compound & symmetry & theory & volume [Å³/atom] & experiment \\
\hline
orthorhombic KCuAlF₆ & Pnma & r²SCAN & 12.6 & - \\
KNa3Au2Bi2 & Pm & r2SCAN+rVV10 & 28.1 & - \\
hexagonal Sr₂Zn₆Ge₃ & P6̄2m & r²SCAN & 19.9 & - \\
Ba3Ni4Ge4 & Immm & r²SCAN & 21.7 & - \\
monoclinic La₆Sb₅Se & C2/m & r2SCAN+rVV10 & 33.7 & - \\
monoclinic NdY₂In₃Se₆ & C2/m & r2SCAN+rVV10 & 28.6 & - \\
CaPd3Sb & Imma & r²SCAN & 19.8 & - \\
hexagonal Hf₂Zr₂Al₃ & P6/mmm & r²SCAN & 19.4 & - \\
monoclinic LiLuP₄O₁₂ & C2/c & r²SCAN & 12.1 & - \\
Pu3Zn22 & I41/amd & r²SCAN & 16.0 & volume = 16.59 Å³/atom (diffraction) \\
trigonal BaMgCu₂Si₂ & P3̄m1 & r²SCAN & 19.5 & - \\
orthorhombic Ho₃FeB₇ & Cmcm & r²SCAN & 11.1 & - \\
tetragonal ZrAl₂Si & I4̄m2 & r²SCAN & 16.4 & - \\
tetragonal Ra₂AtBrF₂ & P4mm & r2SCAN+rVV10 & 30.2 & - \\
orthorhombic BaLaCuTe₃ & Pnma & r2SCAN+rVV10 & 33.2 & volume = 32.60 Å³/atom (diffraction) \\
W2MoTe4S2 & P3m1 & r2SCAN+rVV10 & 23.5 & - \\